Calculated properties

Calculations on Ga3Al2As4Sb (R3m, No. 160) with TM (remark: doubtful: the cell isn't fully relaxed) yield a theoretical smallest direct gap of 0.232 eV.
With HSE12s, we obtain for Cd3Sn3S4Se2 (P3m1, No. 156) (remark: doubtful: the gap is so narrow that the bands may be crossed or inverted) a theoretical smallest direct gap of 0.424 eV.
Calculations on ZnPbF6 (R-3, No. 148) with DD-RSH-CAM yield a theoretical smallest direct gap of 7.529 eV.
Calculations on SiO2 (Ibam, No. 72) (-2.4% uniaxial strain along [100]) with HSE06 yield a theoretical smallest direct gap of 7.863 eV. In experiments on unstrained SiO2 (P42/mnm), the optical gap is 8.75 eV (single crystal, 290 K, optical absorption threshold).
Calculations on Hf2S3Se (P-3m1) with optB88-vdW yield a theoretical smallest direct gap of 0.989 eV.
Calculations on CdZn2SeTe2 (P2, No. 3) (+2.4% uniaxial strain along [010], other dimensions held) with DD-PBE0 yield a theoretical smallest direct gap of 0.776 eV.
Calculations on Sr2GeS4 (P21/m, No. 11) with RS-DDH yield a theoretical smallest direct gap of 4.019 eV.
Calculations on rock-salt AgCl (Fm-3m) (+0.8% uniaxial strain along [111]) with rSCAN yield a theoretical smallest direct gap of 3.457 eV. In the lab, unstrained AgCl (Fm-3m) shows a smallest direct gap of 5.1 eV (roughly, at an unstated temperature, from the absorption edge).
Calculations on TiSnO4 (I-4m2, No. 119) with DD-RSH-CAM yield a theoretical smallest direct gap of 5.661 eV.
Calculations on Cd2Zn2SeTe3 (P3m1, No. 156) with PBEsol (remark: doubtful: the gap is so narrow that the bands may be crossed or inverted) yield a theoretical smallest direct gap of 0.144 eV.
Calculations on RbAcSeTe (R3m) with HSE06 yield a theoretical smallest direct gap of 3.147 eV.
Calculations on MgCu2HfTe4 (I-42m) (-3% biaxial strain in the (001) plane) with LC-ωPBE yield a theoretical smallest direct gap of 6.096 eV.
With HSE06, we obtain for Pb3Mg3Se5Te (P3m1, No. 156) (on the lattice of Cd3Mg3Se5Te) a theoretical smallest direct gap of 1.640 eV.
With B1WC, we obtain for VRhSn (F-43m, No. 216) (on the lattice of TaRhSn) a theoretical smallest direct gap of 1.676 eV.
Calculations on Ca3WO6 (P21/c, No. 14) with HSEsol+SOC yield a theoretical smallest direct gap of 4.893 eV.
Calculations on BTeF (P3m1, No. 156) with HSE06+D3(BJ) yield a theoretical smallest direct gap of 3.487 eV.
With DD-RSH-CAM, we obtain for GaNbO4 (C2/m, No. 12) a theoretical smallest direct gap of 6.829 eV.
With PBEsol0, we obtain for CdSe (R3m, No. 160) a theoretical smallest direct gap of 2.018 eV. Measurements on CdSe (P63mc) find a band gap of 1.7 eV (300 K).
Calculations on Ba3CaS4 (P4/mmm) (on the lattice of Ba3CaSe4) with HSE06 yield a theoretical smallest direct gap of 3.232 eV.
With HSE06, we obtain for ScGa2AlN4 (Amm2) (-0.75% uniaxial strain along [100]) a theoretical smallest direct gap of 3.868 eV.
Calculations on Ba4SnSiO8 (Pm, No. 6) with HISS yield a theoretical smallest direct gap of 5.794 eV.
Calculations on Au2SiS3 (Cmc21) with HSE06+D3 yield a theoretical smallest direct gap of 2.630 eV.
With DSH, we obtain for InGaP2 (P3m1, No. 156) (-1.5% uniaxial strain along [1-100]) a theoretical smallest direct gap of 1.522 eV. Measurements on unstrained InGaP2 (alloy, F-43m) find a band gap of 1.9 eV (295 K).
With LDA, we obtain for chalcopyrite CuAlSe2 (I-42d) (+0.75% uniaxial strain along [110]) a theoretical smallest direct gap of 1.000 eV. In the lab, unstrained CuAlSe2 (chalcopyrite, I-42d) shows a band gap of 2.67 eV (298 K).